{"compound": "CuAlF4", "space_group": "R-3m", "method": "SevenNet-0 (machine-learned potential)", "lowest optical phonon frequency at Γ (imaginary shown as negative) [1/cm]": -223.4}
{"compound": "CdZnO2", "space_group": "R3m", "method": "r2SCAN", "ΔH_f [eV atom⁻¹]": -1.34}
{"compound": "orthorhombic ScLiSTe", "space_group": "#25", "method": "r2SCAN0", "remark": "doubtful: the step to a band edge, which was taken from another method's bands, may not hold here", "calculated minimum direct band gap [eV]": 1.713}
{"compound": "bct elemental silicon", "space_group": "#139", "method": "PBEsol", "cell volume per atom [A^3/atom]": 21.2, "measured": "Si (Fd-3m): volume = 20.02 Å³/atom (300 K, diffraction)"}
{"compound": "trigonal NbSSe", "space_group": "#164", "method": "optB86b-vdW", "density of states within about 0.2 eV of the Fermi energy [states/eV per atom]": 0.908}
{"compound": "stannite-type HgCu2GeS4", "system": "+0.75% equibiaxial strain in (001)", "method": "SevenNet-0+D3(BJ) (machine-learned potential)", "E_strain [meV atom⁻¹]": 0.434, "average in-plane normal stress (+ tensile, − compressive) [GPa]": 0.471}
{"compound": "rhombohedral InB3N2As2", "space_group": "#160", "method": "PET-OMat-S (machine-learned potential)", "ΔH_f [eV atom⁻¹]": 0.06}
{"compound": "trigonal gadolinium sesquioxide", "space_group": "#164", "system": "at the lattice parameters of La2O3", "method": "r2SCAN", "maximum atom-resolved spin moment [μB]": 6.759}
{"compound": "W4Ti", "space_group": "R-3m", "method": "PBEsol", "cell volume per atom [A^3/atom]": 15.6}
{"compound": "hexagonal platinum titanium silicide Pt6TiSi2", "space_group": "#174", "method": "PET-OMat-S (machine-learned potential)", "cell volume per atom [A^3/atom]": 15.2}
{"compound": "alpha-lithium aluminium oxide", "system": "+2% equibiaxial strain in (0001)", "method": "PBE", "remark": "without LO-TO splitting", "highest phonon wavenumber at q = 0 (without LO–TO splitting) [1/cm]": 679}
{"compound": "orthorhombic intermetallic Ni5AuZn6", "space_group": "#47", "system": "uniaxial strain ∥ [100]: +0.5%", "method": "PET-OMat-S (machine-learned potential)", "cell volume per atom [A^3/atom]": 12.7}
{"compound": "trigonal ordered W0.5Mo0.5SSe", "space_group": "#156", "system": "(0001) biaxial strain, ε_∥ = +1%, ε_⊥ = 0", "method": "optB88-vdW", "remark": "doubtful: the k-points may have missed a band edge, or a crossing of bands", "electron effective mass m* [m_0]": 0.56}
{"compound": "zirconium tin selenide ZrSnSe4", "system": "2D sheet, +1.2% in-plane biaxial strain", "method": "PW91", "WF [eV]": 5.93}
{"compound": "trigonal ZrSSe", "space_group": "#156", "method": "GFN1-xTB (tight binding)", "remark": "doubtful: it relaxed to a cell whose proportions differ from the given one's by over 8%", "cell volume per atom [A^3/atom]": 23.0}
{"compound": "orthorhombic lanthanum yttrium aluminum oxide LaYAl2O6", "space_group": "#44", "method": "LDA", "calculated minimum direct band gap [eV]": 4.011}
{"compound": "tetragonal intermetallic TaRu2Al", "space_group": "#123", "method": "r2SCAN", "elastic tensor component C13 [GPa]": 141.7, "elastic tensor component C33 [GPa]": 458.5, "elastic tensor component C44 [GPa]": 120.2, "ν_VRH": 0.267, "longitudinal sound velocity v_l (polycrystalline) [km s⁻¹]": 6.028, "transverse acoustic velocity v_T in polycrystalline form [km s⁻¹]": 3.397}
{"compound": "orthorhombic TaHfGeO6", "space_group": "#44", "system": "at 5 gigapascals", "method": "LAK", "density of states within about 0.2 eV of the Fermi energy [states/eV per atom]": 0.093}
{"compound": "full-Heusler Pd2MnGe", "system": "-1.5% equibiaxial strain in (001)", "method": "CHGNet 0.3.0 (machine-learned potential)", "E_strain [meV atom⁻¹]": -2.068, "average in-plane normal stress (+ tensile, − compressive) [GPa]": 1.289}
{"compound": "monoclinic ordered Sc0.5Al0.5N", "space_group": "#12", "system": "+3% equibiaxial strain in (001)", "method": "PBEsol", "remark": "without LO-TO splitting", "highest phonon wavenumber at q = 0 (without LO–TO splitting) [1/cm]": 706}
{"compound": "HfTaAlC", "space_group": "P-3m1", "system": "P-3m1 order with 17% unlike pairs", "method": "PET-OMAD-S (machine-learned potential)", "elastic tensor component C44 [GPa]": 116.6, "maximum phonon frequency at Γ (simulation cell) [1/cm]": 658.3, "relative energy vs. the P-3m1 ordering with 0% heteroatomic pairs [meV atom⁻¹]": -9.003, "ν_VRH": 0.229, "longitudinal sound velocity v_l (polycrystalline) [km s⁻¹]": 5.138, "transverse acoustic velocity v_T in polycrystalline form [km s⁻¹]": 3.048}
{"compound": "LaAg", "space_group": "Pm-3m", "method": "r2SCAN", "cell volume per atom [A^3/atom]": 27.7, "measured": "volume = 26.58 Å³/atom (diffraction)"}
{"compound": "Mn6ZnInC2", "space_group": "P4/mmm", "method": "PBE", "density of states within about 0.2 eV of the Fermi energy [states/eV per atom]": 0.940, "degree of spin polarisation around E_F [%]": -43.08, "maximum atom-resolved spin moment [μB]": 1.865}
{"compound": "orthorhombic rubidium ferrite", "space_group": "#33", "method": "r2SCAN", "net magnetization [Bohr magnetons per atom]": 0.00}